{"formula": "SnHfS2Se2", "sg": "P3m1, #156", "case": "+2% biaxial strain parallel to (0001), zero out-of-plane strain", "xc": "HSE06@PBE", "theoretical energy gap [eV]": 1.03}
{"formula": "Sc2Te3 (scandium telluride)", "case": "2D sheet, uniaxial strain of -2% parallel to the shortest primitive vector", "xc": "GGA-PBE", "ionization potential (IP) [eV]": 5.16}
{"formula": "wurtzite InAs", "xc": "GFN1-xTB (tight binding)", "stiffness matrix element C44 [GPa]": 11.36}
{"formula": "TaSbCl", "sg": "P3m1", "xc": "vdW-DF-cx", "N(E) within ~0.2 eV of E_F [states/eV per atom]": 0.429, "average Fermi velocity [10⁵ m/s]": 5.291}
{"formula": "Au-Ag compound AuAg2", "sg": "Fm-3m, #225", "xc": "LDA", "average Fermi velocity [10⁵ m/s]": 10.81}
{"formula": "ZnO (zinc oxide)", "sg": "F-43m, #216", "xc": "GW (G₀W₀@PBE)", "theoretical energy gap [eV]": 1.57, "expt.": "band gap 3.27 eV (zinc blende)"}
{"formula": "Sn2CSi", "sg": "R3m, #160", "xc": "PET-OMAD-S (machine-learned potential)", "ΔH_f [eV atom⁻¹]": 0.52}
{"formula": "Al3V3N8 (aluminum vanadium nitride)", "sg": "P-6, #174", "xc": "PET-OMat-S (machine-learned potential)", "G_VRH [GPa]": 45.11, "aggregate Young's modulus Y (VRH) [GPa]": 123.9, "stiffness matrix element C11 [GPa]": 219.3, "stiffness matrix element C12 [GPa]": 141.8, "stiffness matrix element C13 [GPa]": 114.4, "stiffness matrix element C33 [GPa]": 289.6}
{"formula": "Pb2BiTaO6", "sg": "Amm2", "case": "+3% biaxial strain in the (100) plane", "xc": "HSE06@PBE", "theoretical smallest valence-to-conduction band gap at the same k-point [eV]": 3.088}
{"formula": "Ti-Ta-Al compound TiTaAl2", "sg": "Pmmm, #47", "xc": "GGA-PBE", "N(E) within ~0.2 eV of E_F [states/eV per atom]": 0.650, "average Fermi velocity [10⁵ m/s]": 4.087, "G_VRH [GPa]": 69.11, "aggregate Young's modulus Y (VRH) [GPa]": 177.5, "Poisson's ratio (Hill)": 0.284, "longitudinal sound speed in the polycrystalline material [km s⁻¹]": 5.681}
{"formula": "W2MoS4Se2", "case": "sheet", "xc": "r²SCAN", "remark": "doubtful", "ionization potential (IP) [eV]": 6.01}
{"formula": "HfTiCr2N4 (hafnium titanium chromium nitride)", "sg": "P2/m, #10", "case": "with the lattice vectors of HfTiV2N4", "xc": "GGA-PBEsol", "theoretical energy gap [eV]": 0.00}
{"formula": "Pd-La-Tl-Ga compound Pd3La3TlGa2", "sg": "P-6, #174", "xc": "r²SCAN", "theoretical energy gap [eV]": 0.00}
{"formula": "NaCl-type LaAs", "xc": "PBE+D3(BJ)", "V/N [Å3/atom]": 28.9, "expt.": "volume 28.72 Å³/atom (diffraction)"}
{"formula": "Bi-Pd compound BiPd", "sg": "Cmc21, #36", "case": "ε_[100] = +1%, uniaxial", "xc": "GGA-PBE", "a [Å]": 9.012, "unit-cell edge length b [Å]": 7.286, "c-axis length [Å]": 10.72, "mass density [g cm⁻³]": 11.90, "avg. NN distance r_NN [Å]": 2.903, "shortest bond length from Bi to its first coordination sphere [Å]": 2.882, "expt.": "BiPd (Cmc21): a = 8.707, b = 7.203, c = 10.662 Å (diffraction, on the paper's own axes); unstrained BiPd (sobolevskite, P63/mmc): density 11.88 g/cm³ (X-ray density)"}
{"formula": "Ho-Ti-Co compound HoTiCo11", "sg": "Imm2, #44", "xc": "GGA-PBE", "a [Å]": 4.665, "unit-cell edge length b [Å]": 8.324, "c-axis length [Å]": 8.304}
{"formula": "Zr2FePd3", "sg": "R-3m", "xc": "EAM (force field)", "bulk modulus B_0 [GPa]": 202}
{"formula": "matlockite-type SrFBr", "sg": "P4/nmm", "case": "-3% uniaxial strain along [110]", "xc": "CHGNet 0.3.0+D3(BJ) (machine-learned potential)", "energy difference ΔE with respect to the unstrained lattice [meV per atom]": 2.845, "stress along the uniaxial loading direction (positive for tension) [GPa]": -1.568}
{"formula": "TaS2 (tantalum sulfide)", "case": "2D sheet", "xc": "r²SCAN", "remark": "without LO-TO splitting", "ω_max(Γ) [cm⁻¹]": 399}
{"formula": "Mn-Fe-Co compound Mn2Fe5Co", "sg": "Amm2, #38", "xc": "MEAM (force field)", "bulk modulus B_0 [GPa]": 172}
{"formula": "KLuS2 (potassium lutetium sulfide)", "sg": "R-3m, #166", "xc": "r²SCAN", "remark": "without LO-TO splitting", "ω_max(Γ) [cm⁻¹]": 286, "expt.": "highest zone-centre phonon 287 cm⁻¹ (single crystal, 300 K, Raman)"}
{"formula": "Mn3Co2Si3 (manganese cobalt silicide)", "sg": "Cmcm, #63", "xc": "GGA-PBE", "magnetization M [μB per atom]": 0.01}
{"formula": "Ge2SbGaTe5", "sg": "P3m1", "case": "+0.5% biaxial strain in the (0001) plane", "xc": "LDA", "remark": "doubtful", "N(E) within ~0.2 eV of E_F [states/eV per atom]": 0.251}
{"formula": "CsMnCl3 (cesium manganese chloride)", "sg": "R-3m, #166", "xc": "HSE", "remark": "not the ground state", "magnetization M [μB per atom]": 1.00}